Computed values

Within HSE06, rhombohedral In4PAs3 (R3m) (uniaxial strain ε = +2.4% along [11-20]) is found to have a computed lowest direct bandgap of 0.440 eV.
Within rigid-ion Morse (force field), tetragonal BST50 (P4mm) (remark: doubtful) is found to have a volume per atom of 12.4 Å³ per atom.
Within PBE+D3(BJ), monoclinic CdGeI4 (Pm) (uniaxial strain ε = -2.25% along [010]) is found to have a volume per atom of 35.0 Å³ per atom.
monoclinic Cu2PbO2 (C2/c) was studied in PET-OMat-S (machine-learned potential), where its volume per atom equals 15.5 Å³ per atom. In experiments on Cu2PbO2 (C2/c), the volume is 15.08 Å³/atom (diffraction).
Within PBE, WVO4 (I-4m2) (at 5 GPa) is found to have a mean density of states in a window of roughly ±0.2 eV centred on E_F of 0.321 states/eV per atom.
orthorhombic antimony(III) telluride (Pnma) (+2.4% axial strain along [001] at fixed cross-section) was studied in optB88-vdW, where its average electron effective mass equals 0.22 mₑ.
wurtzite magnesium oxide (P63mc) (applied [11-20]–[1-100] shear of +4.5%) was studied in HSE06@PBE, where its computed band gap equals 5.06 eV. In the lab, unstrained MgO (Fm-3m) shows a band gap of 7.8 eV (direct).
Within HSE06@PBE, orthorhombic In2B3N5 (Fmm2) is found to have a computed band gap of 2.98 eV.
Within r²SCAN, K2MnF4 (I4/mmm) (-0.75% uniaxial strain along [110]) is found to have a maximum spin magnetic moment on a single atom of 4.469 μB. As measured, unstrained K2MnF4 (tetragonal, I4/mmm) has an ordered moment of 4.5 μB (for Mn, neutron diffraction).
Within revTPSS, Ba2CrReO6 (Fm-3m) (remark: doubtful) is found to have a mean density of states in a window of roughly ±0.2 eV centred on E_F of 0.289 states/eV per atom, a near-E_F spin polarization of -100 % and a maximum spin magnetic moment on a single atom of 2.440 μB.
trigonal NaLiS2 (P3m1) (+1.5% (0001) biaxial strain) was studied in WC, where its average electron effective mass equals 0.54 mₑ.
cubic V6Pt7Ga8Al8 (Fm-3m) was studied in PBE, where its volume per atom equals 15.6 Å³ per atom.
orthorhombic LaLuCr2O6 (Pmc21) was studied in r²SCAN, where its magnetization M equals 0.00 Bohr magnetons per atom.
Within PET-MAD-S 1.6 (machine-learned potential), tetragonal Al5P3As2 (I-4m2) is found to have a G_VRH of 44.28 GPa, a modulus of elasticity (Hill average) of 110.7 GPa, an elastic tensor component C11 of 141.4 GPa, an elastic tensor component C12 of 26.07 GPa, an elastic tensor component C13 of 54.27 GPa and an elastic tensor component C33 of 113.5 GPa.
cubic palladium(II) selenide (F-43m) was studied in PBE, where its mean density of states in a window of roughly ±0.2 eV centred on E_F equals 0.939 states/eV per atom, its Fermi velocity averaged over the Fermi surface equals 6.011 10⁵ m/s and its energy difference ΔE with respect to the P42/m phase equals 219.2 meV/atom.
ReO3-type tungsten(VI) oxide was studied in r²SCAN, where its G_VRH equals 138.0 GPa, its modulus of elasticity (Hill average) equals 350.9 GPa, its energy difference ΔE with respect to the P4/ncc phase equals 39.95 meV/atom, its Poisson's ratio from the Hill-averaged bulk and shear moduli equals 0.272 and its isotropic aggregate V_P equals 7.910 km s⁻¹.
Within PET-OMat-S (machine-learned potential), hexagonal Pb3Si (P63mc) is found to have an elastic tensor component C44 of 7.70 GPa, a Poisson's ratio from the Hill-averaged bulk and shear moduli of 0.423, an isotropic aggregate V_P of 2.168 km s⁻¹, a polycrystalline transverse sound velocity of 0.793 km s⁻¹ and a Debye temperature from elastic constants of 80.62 K.
Within PBE, trigonal Sn2HgSeTe2 (P-3m1) (-0.5% (0001) biaxial strain) (remark: doubtful) is found to have a strain energy of 0.418 meV/atom.
tetragonal SrCdRuO4 (I4mm) was studied in HSE06, where its maximum spin magnetic moment on a single atom equals 1.086 μB.
Within PET-OMAD-S (machine-learned potential), orthorhombic silicon carbide (Amm2) (+1% (001) biaxial strain) (remark: without LO-TO splitting) is found to have a top zone-centre optical mode of 835 1/cm. In experiments on unstrained SiC (3-layer polytype, F-43m), the highest zone-centre phonon is 795 cm⁻¹ (Raman).
TiAl3-type VPd3 (+2.4% (001) biaxial strain) was studied in revPBE, where its mean density of states in a window of roughly ±0.2 eV centred on E_F equals 0.842 states/eV per atom, its Fermi velocity averaged over the Fermi surface equals 2.891 10⁵ m/s, its near-E_F spin polarization equals 47.92 % and its maximum spin magnetic moment on a single atom equals 0.963 μB.
PdCoO2 delafossite (uniaxial strain ε = +2.4% along [11-20]) was studied in PBE, where its strain energy equals 3.943 meV/atom and its σ_uniaxial (tensile > 0) equals 5.276 GPa.
trigonal TaMo2N3 (P-3m1) was studied in PET-OMat-S (machine-learned potential), where its volume per atom equals 10.4 Å³ per atom.
Within PBE+D3(BJ), tetragonal Ti2CO2 (I-4m2) (keeping the Ge2CO2 lattice) (remark: without LO-TO splitting) is found to have a top zone-centre optical mode of 789 1/cm.
Within PBEsol0, In2GaAl3P6 (P3m1) is found to have a computed lowest direct bandgap of 2.578 eV.
orthorhombic Co2Ni5 (Immm) (uniaxial strain ε = +1% along [100]) was studied in PBEsol, where its magnetization M equals 0.91 Bohr magnetons per atom.
cubic TaMnCoAl (F-43m) was studied in PET-OMat-S (machine-learned potential), where its bulk elastic modulus equals 207 GPa.
trigonal Mg2Cd2S3Se (P3m1) was studied in SevenNet-l3i5 (machine-learned potential) (remark: without LO-TO splitting), where its top zone-centre optical mode equals 344 1/cm.
BeZnS2 (R3m) (+1% biaxial strain in the (0001) plane) was studied in LDA, where its orientationally averaged effective hole mass (harmonic average) equals 0.465 mₑ.
tetragonal Pd5CdAs (P4/mmm) (uniaxial strain ε = -0.75% along [001]) was studied in PBE, where its length of lattice vector a equals 4.061 angstrom, its c-axis lattice parameter equals 7.034 angstrom, its crystallographic density D_x equals 10.30 g/cm^3, its average nearest-neighbor distance equals 2.613 angstrom, its shortest center-to-vertex distance in the Pd coordination polyhedron equals 2.510 angstrom and its distance from Pd to its farthest first-shell neighbor equals 2.879 angstrom. As measured, unstrained Pd5CdAs (P4/mmm) has a = 3.976, c = 6.987 Å (powder XRD).
Within AM05, hexagonal CsLaHf2Se6 (P-6m2) (remark: doubtful: it includes the strain energy of another functional's geometry) is found to have an E_form of -1.30 eV atom⁻¹.
Within PBE, orthorhombic AgBiO2 (Pmc21) (-1% (001) biaxial strain) is found to have a length of lattice vector a of 4.570 angstrom, a unit-cell parameter b of 5.905 angstrom, a c-axis lattice parameter of 4.961 angstrom, a crystallographic density D_x of 8.653 g/cm^3, an average nearest-neighbor distance of 2.277 angstrom and a shortest center-to-vertex distance in the Ag coordination polyhedron of 2.455 angstrom.